## PtCu₂Al (space group Pmm2, #25)
r2SCAN+rVV10 results
calculated electronic band gap: 0.0 eV

## K₂InCoO₄ (space group Cm, #8)
HSE results
ρ_calc: 3.440 g cm⁻³
average nearest-neighbor distance: 2.081 angstrom
lattice parameter a: 8.500 angstrom
lattice constant b: 11.65 angstrom
c-axis length: 6.518 angstrom
conventional unit-cell parameter β: 109.0 degrees

## HfO₂ (space group Pmn2₁, #31), sheared by +2.25% between the [100] and [010] axes
evGW0@PBEsol results
calculated smallest valence-to-conduction band gap at the same k-point: 6.109 eV
experiment: unstrained HfO2 (phase not stated): smallest direct gap = 5.9 eV

## CsRbH₂I₄ (space group I422, #97)
DFT-LDA results
ΔH_f: -1.1 eV per atom

## Zr₂MoPd (space group Fm3̄m, #225)
GGA-PBEsol results
orientationally averaged unscreened plasma frequency: 3.742 eV
bulk resistivity × MFP, directional mean: 17.04 10⁻¹⁶ Ω m²
polycrystalline Poisson's ratio ν (Hill average): 0.323
isotropic aggregate V_P: 5.316 km s⁻¹
transverse sound velocity v_t of the polycrystalline aggregate: 2.716 km s⁻¹
Θ_D (elastic): 346.8 K

## CuCo₂Al₃ (space group P4/mmm, #123)
HSE results
ΔH_f: -0.4 eV per atom

## WAlS4 (space group P21/c)
PET-OMAD-S (machine-learned potential) results
atomic volume: 18 Å³ per atom

## B4NPAs2 (space group Pm)
GFN1-xTB (tight binding) results
remark: without LO-TO splitting
highest-frequency Γ mode without LO–TO splitting: 843 cm⁻¹

## HgGa₂Se₄ (space group P4̄2m, #111)
r²SCAN results
atomic volume: 26 Å³ per atom

## Pd7In (space group I4/mmm), +1% uniaxial strain along [100]
GGA-PBEsol results
lowest Γ-point phonon frequency excluding acoustic modes (imaginary reported as negative): 97.99 cm⁻¹

## CrB-type NiB
TM results
atomic volume: 8 Å³ per atom
experiment: volume = 8.02 Å³/atom (diffraction)

## ZrSnPtS₄Se₂ (space group Cm, #8)
DFT-LDA results
remark: doubtful: it includes the strain energy of another functional's geometry
mixing energy relative to ZrSn₂S₄Se₂ and ZrPt₂S₄Se₂ in the Cm structure: 0.605 meV/atom